DFT results

ScNbO4 (scandium orthoniobate) (C2/m) by mBEEF (remark: doubtful: it includes the strain energy of another functional's geometry) → formation enthalpy -3.4 eV/atom
ordered Zr0.5Ti0.5Al3 (P4/mmm) by PBEsol → lowest optical phonon frequency at Γ (imaginary shown as negative) 157.9 cm^-1, basal-plane resistivity due to electron-phonon scattering at room temperature 10.85 μΩ-cm, c-axis ρe-ph at room temperature 11.26 μΩ-cm, λe-ph 0.359, electronic mean free path ℓ at room temperature 9.409 nm
Zn3SSe2 (I-4m2), +2.4% isotropic strain within the (001) plane by B3LYP → computed Eg 2.7 eV
2H-tungsten(IV) sulfide (P63/mmc) by LC-ωPBE → computed lowest direct bandgap 6.074 eV; vs observed: smallest direct gap 1.97 eV (spectroscopic ellipsometry)
Li8PoTe3 (Pm-3m) by r2SCAN → static εr 8
Cs2TeBr6 (cesium hexabromotellurate(IV)) (I4/mmm) by PET-OMat-S (machine-learned potential) → cell volume per atom 41 Å³ per atom; vs observed: Cs2TeBr6 (Fm-3m): volume 35.85 Å³/atom (diffraction)
ZrNbWN3 (P-3m1) by optB86b-vdW → cell volume per atom 11 Å³ per atom
W3Ti (Ama2), in the unit cell of W3Mo by r2SCAN (remark: doubtful) → DOS near EF (about ±0.2 eV) 0.871 states/eV per atom
YZrN2 (R-3m) by rev-vdW-DF2 → cell volume per atom 13 Å³ per atom
RuCoNiAl3 (P3m1) by optPBE-vdW → formation enthalpy -0.6 eV/atom
CaLaCd2 (Fm-3m) by PBEsol → λe-ph 0.469, electronic mean free path ℓ at room temperature 4.986 nm
Ga2AsN (Pmc21) by PET-OMat-S (machine-learned potential) → enthalpy of mixing ΔH_mix from the P63mc end members GaN and GaAs 214.3 meV per atom